L12 MgAg3 (Pm-3m, #221); LDA (remark: without LO-TO splitting); top zone-centre optical mode: 235 cm⁻¹
thortveitite-type Ca2As2O7; PBEsol (remark: without LO-TO splitting); top zone-centre optical mode: 907 cm⁻¹
Ag2ClI (Amm2, #38); rVV10 (remark: without LO-TO splitting); top zone-centre optical mode: 141 cm⁻¹
HfVTi2O8 (Cmm2, #35); SevenNet-0 (machine-learned potential) (remark: without LO-TO splitting); top zone-centre optical mode: 761 cm⁻¹
rock-salt PbSe (Fm-3m), +1.6% biaxial strain in the (001) plane; PET-OMat-S (machine-learned potential) (remark: without LO-TO splitting); top zone-centre optical mode: 29 cm⁻¹; vs measured: unstrained PbSe (Fm-3m): zone-centre TO phonon = 44 cm⁻¹ (300 K)
In4Ga3N7 (R3m, #160); PET-OMat-S (machine-learned potential) (remark: without LO-TO splitting); top zone-centre optical mode: 643 cm⁻¹
WMoS2Se2 (Pm); PBE+D3(BJ) (remark: without LO-TO splitting); top zone-centre optical mode: 426 cm⁻¹
Sc2GaN3 (P-3m1, #164), at 3 GPa; SevenNet-l3i5 (machine-learned potential) (remark: without LO-TO splitting); top zone-centre optical mode: 669 cm⁻¹
rock-salt YBi (Fm-3m, #225); r²SCAN (remark: without LO-TO splitting); top zone-centre optical mode: 139 cm⁻¹
MgCdTe2 (P4/mmm), -1.5% uniaxial strain along [001]; PET-OMAD-S (machine-learned potential) (remark: without LO-TO splitting); top zone-centre optical mode: 187 cm⁻¹
In3GaAs2Bi2 (P-4m2), on the lattice of In3GaAs2Sb2; MACE-MPA-0+D3(BJ) (machine-learned potential) (remark: without LO-TO splitting); top zone-centre optical mode: 229 cm⁻¹
SnPbGe2 (P3m1, #156); PET-OMAD-S (machine-learned potential) (remark: without LO-TO splitting); top zone-centre optical mode: 210 cm⁻¹
GeSi3 (R3m); PBEsol (remark: without LO-TO splitting); top zone-centre optical mode: 491 cm⁻¹; vs measured: Si0.75Ge0.25 (diamond-type random alloy, Fd-3m): highest zone-centre phonon = 502 cm⁻¹ (film, 300 K, Raman scattering)
InTe, 2D sheet, both in-plane lattice constants changed by +1%; LDA (remark: without LO-TO splitting); top zone-centre optical mode: 209 cm⁻¹
BaCaHf2O6 (Pmm2, #25); PBE (remark: without LO-TO splitting); top zone-centre optical mode: 753 cm⁻¹
TiSi2-type RuAl2, ε_[100] = -2%, uniaxial; PBEsol (remark: without LO-TO splitting); top zone-centre optical mode: 479 cm⁻¹
Al4P2AsSb (Pmm2); GFN1-xTB (tight binding) (remark: without LO-TO splitting); top zone-centre optical mode: 416 cm⁻¹
PbCdTe2 (R3m, #160); SevenNet-l3i5 (machine-learned potential) (remark: without LO-TO splitting); top zone-centre optical mode: 135 cm⁻¹
Zr3PtS8 (R-3m); PET-MAD-S 1.6 (machine-learned potential) (remark: without LO-TO splitting); top zone-centre optical mode: 336 cm⁻¹
Li8ZrO6 (R-3, #148); PBE (remark: without LO-TO splitting); top zone-centre optical mode: 652 cm⁻¹
B2 MnPt (Pm-3m, #221); PBEsol (remark: not the ground state; without LO-TO splitting); top zone-centre optical mode: 207 cm⁻¹
zircon-type LuVO4 (I41/amd, #141), ε_[001] = +4.5%, uniaxial; PBE (remark: without LO-TO splitting); top zone-centre optical mode: 873 cm⁻¹; vs measured: unstrained LuVO4 (I41/amd): highest zone-centre phonon = 900 cm⁻¹ (single crystal, polarized micro-Raman spectroscopy)
rutile-type IrO2, ε_[001] = +2%, uniaxial; r²SCAN (remark: without LO-TO splitting); top zone-centre optical mode: 756 cm⁻¹; vs measured: unstrained IrO2 (rutile, P42/mnm): highest zone-centre phonon = 752 cm⁻¹ (Raman scattering)
SnSiO4 (P21); MACE-MPA-0 (machine-learned potential) (remark: without LO-TO splitting); top zone-centre optical mode: 1037 cm⁻¹